{"compound": "cubic Cs2PtF6", "space_group": "Fm-3m", "system": "neutral platinum-site vacancy (VPt), supercell of 36 atoms", "method": "GGA-PBEsol", "total magnetization of the cell [μ_B]": 4, "max. atomic spin moment ms [μ_B]": 0.654}
{"compound": "wurtzite InP", "system": "(10-10)-oriented surface, 7.3 Å thick", "method": "GGA-PBE", "electron affinity [eV]": 4.04, "experiment": "InP (F-43m): electron affinity 4.4 eV (300 K)"}
{"compound": "In3GaP2Sb2", "space_group": "Fmm2", "method": "GGA-PBE", "remark": "doubtful: it includes the strain energy of another functional's geometry", "In2PSb–Ga2PSb mixing energy (P-4m2 endmembers as reference) [meV/atom]": 5.91}
{"compound": "ScInAl6N8", "space_group": "Cm", "method": "HSE03", "calculated VBM–CBM gap [eV]": 3.53}
{"compound": "In3Al2N5", "space_group": "Cm", "method": "r2SCAN+rVV10", "CBM effective mass [m0]": 0.15}
{"compound": "P-AuBr", "system": "2D slab, 4-layer-thick film", "method": "HSE06@PBE", "calculated min. direct gap [eV]": 2.513}
{"compound": "Mn3Pt", "space_group": "P63/mmc", "system": "(0001) surface, 5.9 Å film", "method": "r²SCAN", "remark": "doubtful", "D(EF) [states/eV per atom]": 1.583}
{"compound": "rhombohedral CsGeCl3", "space_group": "R3m", "system": "(11-20) surface, 3.9 Å film", "method": "HSE06@PBE", "calculated min. direct gap [eV]": 4.347}
{"compound": "rhombohedral Cs2O", "space_group": "R-3m", "system": "(11-20)-oriented surface, 8.5 Å thick", "method": "r²SCAN", "calculated VBM–CBM gap [eV]": 0.84, "experiment": "bulk Cs2O (R-3m): band gap 2.0 eV (approximate)"}
{"compound": "monoclinic Nb4AsP3", "space_group": "C2", "method": "r²SCAN", "length of lattice vector a [Å]": 4.764, "b [Å]": 11.52, "lattice parameter c [Å]": 4.764, "β angle of the conventional unit cell [degrees]": 90.40}
{"compound": "α-quartz GeO2", "space_group": "P3_221", "method": "r²SCAN", "calculated VBM–CBM gap [eV]": 4.09, "experiment": "band gap 6.6 eV (hexagonal, quartz type)"}
{"compound": "orthorhombic GeTi2VO8", "space_group": "Cmm2", "method": "HSE03", "remark": "doubtful", "calculated maximum gap around the Fermi energy [eV]": 2.340}
{"compound": "hexagonal Na3Sb", "system": "(0001)-oriented surface, 9.5 Å thick", "method": "PET-OMat-S (machine-learned potential)", "surface energy σ [J/m²]": 0.24}
{"compound": "monoclinic Ga3AlAs2P2", "space_group": "Cm", "system": "(010)-oriented surface, 9.8 Å thick", "method": "optB88-vdW", "calculated VBM–CBM gap [eV]": 0.98}
{"compound": "tetragonal LaIrGe3", "space_group": "I4mm", "system": "(100)-oriented surface, 4.5 Å thick", "method": "r²SCAN", "remark": "doubtful: it includes the strain energy of another functional's geometry", "surface energy σ [J/m²]": 1.13}
{"compound": "trigonal Ga2NAs", "space_group": "P3m1", "system": "(11-20)-oriented surface, 7.1 Å thick", "method": "PW91", "calculated min. direct gap [eV]": 0.691}
{"compound": "Ga4AlPAs4", "space_group": "I-4m2", "method": "MACE-MPA-0 (machine-learned potential)", "remark": "without LO-TO splitting", "ω_max(Γ) [cm-1]": 344}
{"compound": "monoclinic HfSnSe4", "space_group": "P2/m", "system": "2D slab, 1-layer", "method": "DFT-LDA", "near-Fermi-level density of states (DOS, window half-width ≈ 0.2 eV) [states/eV per atom]": 0.207}
{"compound": "InGaSe2", "system": "neutral indium antisite on the gallium site (InGa) in a sheet, supercell of 32 atoms", "method": "PBE0@PBE", "electron affinity [eV]": 3.70}
{"compound": "SiHfO4", "space_group": "P4/nbm", "method": "SevenNet-l3i5 (machine-learned potential)", "V/N [Å3/atom]": 9.8, "experiment": "SiHfO4 (I41/amd): volume 10.73 Å³/atom (diffraction)"}
{"compound": "CoNiGeSi", "space_group": "Pmn21", "system": "(010) surface, 5.3 Å film", "method": "GGA-PBE", "near-Fermi-level density of states (DOS, window half-width ≈ 0.2 eV) [states/eV per atom]": 1.031}
{"compound": "body-centered tetragonal In", "system": "magnesium on a lattice site (MgIn), 1 of 27 replaced", "method": "GGA-PBEsol", "near-Fermi-level density of states (DOS, window half-width ≈ 0.4 eV) [states/eV per atom]": 0.436}
{"compound": "rhombohedral Zn2HfZrO6", "space_group": "R3", "method": "SevenNet-l3i5 (machine-learned potential)", "ZnZrO3–ZnHfO3 mixing energy (R3c endmembers as reference) [meV/atom]": 0.072}
{"compound": "SnTi2S6", "space_group": "P-3m1", "system": "Bi substituting for S (site 1 of 3), 16.7% Bi", "method": "GGA-PBE", "remark": "doubtful", "total magnetization of the cell [μ_B]": 0.089, "max. atomic spin moment ms [μ_B]": 0.057}
{"compound": "MgZn2S3", "space_group": "Cm", "system": "(010) surface, 11.5 Å film", "method": "SCAN", "valence band maximum below the vacuum level [eV]": 6.23}
{"compound": "orthorhombic Hf4TiCrC2N4", "space_group": "Amm2", "method": "PET-OMat-S (machine-learned potential)", "polycrystalline shear modulus in the Voigt-Reuss-Hill approximation [GPa]": 154.7, "Young's modulus E in the Hill approximation [GPa]": 381.0, "highest Γ-point phonon frequency of the simulation cell [cm-1]": 637.5, "Hf2TiCN2–Hf2CrCN2 mixing energy (I4mm endmembers as reference) [meV/atom]": 8.991, "Poisson's ratio νH in the Hill approximation": 0.231, "longitudinal acoustic velocity (polycrystalline average) [km/s]": 6.363}
{"compound": "tetragonal Y2BiO2", "space_group": "I4/mmm", "system": "(100)-oriented surface, 5.8 Å thick", "method": "r²SCAN", "remark": "doubtful", "near-Fermi-level density of states (DOS, window half-width ≈ 0.2 eV) [states/eV per atom]": 0.234}
{"compound": "triclinic MgZn5Te6", "space_group": "P1", "system": "iodine at the tellurium position (ITe) (site 6 of 6), 1 of 12 replaced", "method": "GGA-PBEsol", "remark": "doubtful", "energy of substitution [eV]": 0.90}
{"compound": "monoclinic MgZnO2", "space_group": "Cm", "system": "copper at the zinc position (CuZn) (site 2 of 3), 1 of 9 replaced", "method": "SevenNet-l3i5+D3(BJ) (machine-learned potential)", "energy of substitution [eV]": 2.74}
{"compound": "monoclinic Sb2S3", "space_group": "C2/m", "system": "2D slab, 2-layer-thick film", "method": "PBE+D3(BJ)", "valence band maximum below the vacuum level [eV]": 5.85}
{"compound": "trigonal TaNbN", "space_group": "P31m", "method": "GGA-PBEsol", "near-Fermi-level density of states (DOS, window half-width ≈ 0.4 eV) [states/eV per atom]": 0.388}
{"compound": "tetragonal Cu2TlSe2", "space_group": "I4/mmm", "system": "(100)-oriented surface, 3.8 Å thick", "method": "GGA-PBE", "remark": "doubtful: it includes the strain energy of another functional's geometry", "surface energy σ [J/m²]": 0.27}